| formula | space group | system | method | remark | result | experiment |
|---|---|---|---|---|---|---|
| Ag3SiTe4 | I-42m | (100) facet, 12.3 Å film | HSE | - | calculated smallest direct gap 0.629 eV | - |
| wurtzite-derived Mg2PN3 | - | Se_N defect (next to 2 P), 1 in 18 | DD-RSH-CAM | - | calculated widest gap near the Fermi level 3.079 eV; calculated gap between filled and empty levels 1.970 eV; net spin moment of the cell 1 μB; largest spin moment on one atom 0.165 μB | undoped Mg2PN3 (Cmc21): band gap = 5.0 eV (powder, diffuse reflectance) |
| HfGeO4 | P4/nbm | (100) facet, 10.2 Å film | TASK | - | ionization potential 7.79 eV | - |
| ZnGa5O8 | I-4m2 | neutral Vac_Ga defect (6-fold site), 28-atom cell, from the pure elements | SOGGA | doubtful: it includes the strain energy of another functional's geometry | defect formation energy 2.24 eV | - |
| NiB4 | R-3m | (11-20) surface, 5.8 Å film | GGA-PBEsol | - | density of states within about 0.2 eV of the Fermi level 0.146 states/eV per atom | - |
| Mg2ZnO3 | Cmmm | (010) facet, 6.4 Å film | r²SCAN | - | surface energy 0.97 J/m² | - |
| YRhSb | F-43m | (110) facet, 6.9 Å film | PET-OMat-S (machine-learned potential) | - | surface energy 0.99 J/m² | - |
| Ni3AuC | Pm-3m | Ga_Au defect, 1 in 8 | MS-PBEl | doubtful: it includes the strain energy of another functional's geometry | substitution energy -1.44 eV | - |
| Sr5Pd2Sn | Fmmm | Bi_Sn defect, 1 in 4 | HSE | - | density of states within about 0.4 eV of the Fermi level 0.512 states/eV per atom | - |
| PdAuNiSn2 | P3m1 | (11-20) facet, 8.7 Å film | DFT-LDA | doubtful: it includes the strain energy of another functional's geometry | surface energy 1.25 J/m² | - |
| Fe3As | P63/mmc | (0001) facet, 8.4 Å film | r²SCAN | - | surface energy 1.37 J/m² | - |
| Ba2Lu2O5 | Ima2 | P substituting for O (site 1 of 3), 1 in 20 | WC | - | net spin moment of the cell 1 μB; largest spin moment on one atom 0.671 μB | - |